First-principles data

SevenNet-0 (machine-learned potential) gives MgSc2N (P63/mmc) a formation energy of -1.0 eV per atom. PBEsol predicts that WFe2Pt (I-4m2) has a bulk modulus of 270 GPa. r²SCAN+D3(BJ) gives C₂₂H₂₄Te₄ (P1̄) an electron effective mass of 3.90 electron masses. PBEsol gives BeHg₃STe₃ (Pmm2) a density of states within about 0.2 eV of the Fermi level of 0.025 states/eV per atom. HSE06 gives C14 Laves phase Cr₂Ti (P = 6 GPa) a density of states within about 0.4 eV of the Fermi level of 0.427 states/eV per atom. OFR2 gives AuP₂U (I4/mmm) (remark: doubtful) a largest spin moment on one atom of 1.268 μB. HSE06 gives Co₅IrTi₆ (Immm) (+2% strain applied along the [010] axis) a theoretical band gap of 0.0 eV. BEEF-vdW gives Cd₅Pb₂SeTe₆ (R3m) (remark: doubtful: it includes the strain energy of another functional's geometry) a formation energy of -0.3 eV per atom. PBEsol gives Mo₅Ta₂ (R3̄m) (remark: without LO-TO splitting) a highest zone-center phonon of 245 cm⁻¹. r2SCAN gives CLaSi₂V₂ (P4/mmm) a formation energy of -0.7 eV per atom. sX-LDA predicts that AsGa₂O₇PSr (R3) (in the CaGa₂AsPO₇ lattice) has a theoretical smallest direct gap of 4.652 eV. r2SCAN predicts that AlNi₂PtSc₄ (R3̄m) has a density of states within about 0.2 eV of the Fermi level of 0.614 states/eV per atom. optB88-vdW gives MgPd2Zn (Fm-3m) a density of states within about 0.2 eV of the Fermi level of 0.431 states/eV per atom and a mean Fermi velocity of 7.186 10⁵ m/s. r²SCAN+rVV10 predicts that CdO₂Sn (Pmn2₁) (-0.75% strain applied along the [010] axis) has an energy relative to the unstrained cell of 0.195 meV/atom and a uniaxial stress, positive in tension of -0.312 GPa. r²SCAN+D3(BJ) gives WS2 (P-6m2) (at 3 GPa) a volume of 18 Å³ per atom. As measured, WS2 (R3m) at ambient pressure has a volume of 17.74 Å³/atom (diffraction). LDA predicts that Cs₂H₆Pd (Fm3̄m) (remark: doubtful) has a hole mass (harmonic mean over directions) of 1.500 m_e. HSE06 predicts that Hf₃Pt (Cmcm) has a formation energy of -0.6 eV per atom. HSE06+D3 predicts that In₆S₃Se₂Te (P3m1) has a volume of 30 Å³ per atom. r2SCAN gives Fe₂O₁₂Te₃ (P2₁/c) (remark: not the ground state) a magnetic moment of 0.6 μB per atom. PET-OMat-S (machine-learned potential) gives AsGeLu₄Se₂ (P2/m) a formation energy of -1.5 eV per atom. PBEsol gives AuScSn (Pnma) a bulk modulus of 97 GPa. HSE06 gives BeCl₆GeKNa (R3) a volume of 29 Å³ per atom. PBE0 predicts that As₂In₃P (I4̄m2) has a theoretical band gap of 1.0 eV. When As2In3P (alloy, F-43m) is measured, the band gap is 0.7 eV (0 K, transmission edge and photoluminescence). HSE12s gives CaCu₄LaMg₄ (P1̄) a volume of 22 Å³ per atom.